Task: estimate the RPA@r2SCAN result for Hf₂O [No. 164].
Answer: E_form -1.81 eV per atom

Task: estimate the WC result for Au₃Cu₃Pt₂ [No. 13] (superlattice, 2/2 stacking).
Answer: density of states N(E) averaged over approximately E_F ± 0.4 eV 0.396 states/eV per atom

Task: estimate the PET-OMat-S+D3(BJ) (machine-learned potential) result for ordered BiSeI₀.₅Cl₀.₅ [No. 156] (superlattice, 1/1 stacking).
Answer: shear modulus (VRH average) 12.31 GPa, polycrystalline Young's modulus (Hill) 31.39 GPa, ω_max(Γ) of the simulation cell 198.8 cm^-1 and Hill-averaged Poisson ratio 0.275

Task: estimate the PBEsol+DMFT result for Co₂SiY [No. 63].
Answer: maximum long-time d-shell magnetic moment in the paramagnetic phase 0.275 Bohr magnetons, maximum short-time (τ = 0) d-shell moment 1.438 Bohr magnetons and quasiparticle mass renormalization 1.415

Task: estimate the r²SCAN result for ordered TiTa₀.₅Nb₀.₅ [No. 11] (superlattice, 2/2 stacking).
Answer: ρ 8.728 g/cm^3, mean distance to the closest neighbouring atom 2.796 angstrom, lattice constant a 8.904 angstrom, unit cell dimension b 3.357 angstrom, c-axis length 9.411 angstrom and cell angle beta (conventional cell) 90.10 degrees

Q: What does rev-vdW-DF2 give for a sheet of Ni2AsSe2?
A: The work function Φ is 5.37 eV.

Q: What does MS-B86bl give for Ag₂FrKTe₂ [No. 164]?
A: The effective mass of electrons is 0.07 m₀.

Q: What does LDA give for molybdenum diarsenide [No. 36] (remark: doubtful: it includes the strain energy of another functional's geometry)?
A: The E_form is -0.27 eV per atom.

Experiment gives GeO2 (P41212) a = 4.99, c = 7.06 Å (α-cristobalite type). Experiment gives GeO2 (amorphous, vitreous) a density of 3.637 g/cm³ (298 K).
Q: What does r²SCAN give for α-cristobalite GeO2 [P41212]?
A: The lattice constant a is 4.980 angstrom, the c-axis length is 7.099 angstrom, the ρ is 3.947 g/cm^3, the mean distance to the closest neighbouring atom is 1.749 angstrom and the average distance from Ge to its 4 nearest neighbors is 1.749 angstrom.

Q: What does r²SCAN give for BaCo3Pb2 [P6/mmm]?
A: The density of states N(E) averaged over approximately E_F ± 0.4 eV is 0.870 states/eV per atom.

Q: What does r2SCAN+SOC give for AgCuMg₄Ru₂ [No. 123] (superlattice, 1/1 stacking)?
A: The density of states N(E) averaged over approximately E_F ± 0.4 eV is 0.462 states/eV per atom.

Q: What does GGA-PBEsol give for Fe₃Pt₃Ti₂ [No. 47] (remark: doubtful)?
A: The volume is 13.4 Å^3/atom.

Q: What does LDA give for AsCuSSi [No. 160] (remark: doubtful: the gap is so narrow that the bands may be inverted)?
A: The hole conductivity effective mass (directional harmonic mean) is 0.262 m₀.

Task: estimate the HISS result for Pd3Se [Cmcm].
Answer: density of states N(E) averaged over approximately E_F ± 0.4 eV 0.243 states/eV per atom

Q: What does RS-DDH give for ordered BaZn₀.₅Hg₀.₅O₂ [No. 10] (superlattice, 1/1 stacking)?
A: The median photon energy hν for optical transitions is 9.916 eV.

Q: What does r²SCAN give for Ca₂CuGeNi₃Si [No. 156] (superlattice, 2/2 stacking)?
A: The density of states N(E) averaged over approximately E_F ± 0.4 eV is 0.487 states/eV per atom.

Q: What does PBEsol+D3(BJ) give for ordered ZnSe₀.₅S₀.₅ [No. 115] (superlattice, 1/1 stacking)?
A: The effective mass of electrons is 0.14 m₀.

Task: estimate the HSE result for Ag₂GeSTe₂ [No. 36].
Answer: computed band-gap energy 0.76 eV

Q: What does SCAN give for Hf2Zr2C [P4/mmm] (1 + 1 superlattice) (remark: doubtful: it includes the strain energy of another functional's geometry)?
A: The E_form is -0.32 eV per atom.

Q: What does HSEsol give for europium hydride chloride [No. 129]?
A: The computed band-gap energy is 1.65 eV.

Q: What does r²SCAN give for MgZn3Hg2Te2Se4 [Cm]?
A: The volume is 27.5 Å^3/atom.

Task: estimate the PBEsol+DMFT result for CoInMgPt [No. 123] (superlattice, 1/1 stacking).
Answer: maximum long-time d-shell magnetic moment in the paramagnetic phase 0.386 Bohr magnetons, maximum short-time (τ = 0) d-shell moment 1.375 Bohr magnetons and quasiparticle mass renormalization 1.570

Q: What does BEEF-vdW give for As₂LaP₂Sc₃ [No. 35] (superlattice, 2/2 stacking) (remark: doubtful: differences from other cells or methods may come from unequal k-meshes, smearings or other settings)?
A: The density of states N(E) averaged over approximately E_F ± 0.4 eV is 0.143 states/eV per atom.

Task: estimate the r²SCAN result for InK₂O₄Sc [No. 164] (superlattice, 1/1 stacking).
Answer: photon energy at which the absorption coefficient reaches 10 μm⁻¹ 4.885 eV, reflectance at 589 nm 10.51 %, refractive index at 589 nm 1.960, k at 589 nm 0.000, refractive index at 193 nm 2.057 and k at 193 nm 0.527

Q: What does LDA give for S₂SnTe₂Zr [No. 8]?
A: The density of states N(E) averaged over approximately E_F ± 0.4 eV is 0.312 states/eV per atom.

Task: estimate the SevenNet-l3i5 (machine-learned potential) result for Ti2TaMoCu2 [P4mm] (1 + 1 superlattice).
Answer: E_form -0.18 eV per atom

Q: What does WC give for CaGeMgN₄Si [No. 1] (superlattice, 2/2 stacking) (remark: doubtful: it includes the strain energy of another functional's geometry)?
A: The E_form is -1.14 eV per atom.

Task: estimate the HSE result for D019 SnTi₃ (remark: doubtful: it includes the strain energy of another functional's geometry).
Answer: E_form -0.31 eV per atom

Q: What does r²SCAN give for Y2SiGe [Amm2] (3 + 3 superlattice)?
A: The density of states N(E) averaged over approximately E_F ± 0.4 eV is 0.468 states/eV per atom.

In the lab, WB2 (P6/mmm) shows a volume of 8.03 Å³/atom (diffraction).
Q: What does GGA-PBEsol give for tungsten diboride [No. 166]?
A: The volume is 9.1 Å^3/atom.

Task: estimate the r²SCAN result for ordered Ba₀.₅Sr₀.₅NiSn [No. 11] (superlattice, 2/2 stacking).
Answer: ρ 6.053 g/cm^3, mean distance to the closest neighbouring atom 2.665 angstrom, lattice constant a 5.847 angstrom, unit cell dimension b 4.436 angstrom, c-axis length 12.50 angstrom and cell angle beta (conventional cell) 101.1 degrees

Task: estimate the r2SCAN+D3(BJ) result for HNbSSe [No. 156] (superlattice, 3/3 stacking).
Answer: ρ 5.369 g/cm^3, mean distance to the closest neighbouring atom 2.258 angstrom, lattice constant a 3.370 angstrom, c-axis length 19.33 angstrom, average distance from S to its 6 nearest neighbors 2.534 angstrom and average distance from Se to its 6 nearest neighbors 2.623 angstrom